Y2ScIn2 in Immm | AM05 (remark: doubtful: it includes the strain energy of another functional's geometry) | formation energy from the elements -0.40 eV/atom
CuHg2GaTe2S2 in C2, monoclinic | HSEsol | theoretical band gap Eg 0.85 eV
ω-Ti, under uniaxial strain of +2.4% in the [1-100] direction, other dimensions fixed | PET-MAD-S 1.6 (machine-learned potential) (remark: without LO-TO splitting) | highest Γ-point phonon frequency 215 cm⁻¹
Hf3TeS2H3Br3 in Cm | r2SCAN+rVV10 | volume per atom 19.2 Å^3/atom
powellite (CaMoO4), biaxial ε∥ = +1%, (001) plane | DFT-r2SCAN (remark: without LO-TO splitting) | highest Γ-point phonon frequency 891 cm⁻¹ [lab value: unstrained CaMoO4 (I41/a): highest zone-centre phonon = 877 cm⁻¹ (Raman spectroscopy)]
Ag2Pd3Zn in P4/mmm, tetragonal | DFT (LDA) | theoretical band gap Eg 0.00 eV
Ta2NbTi3C3 in P3m1 | PET-OMat-S (machine-learned potential) | VRH shear modulus G 73.79 GPa | modulus of elasticity (Hill average) 194.2 GPa | c11 361.8 GPa | c12 89.07 GPa | c13 85.19 GPa | c33 343.8 GPa
MoCo2 in Immm, +3% biaxial strain in the (001) plane, other dimensions held | DFT-r2SCAN (remark: without LO-TO splitting) | highest Γ-point phonon frequency 241 cm⁻¹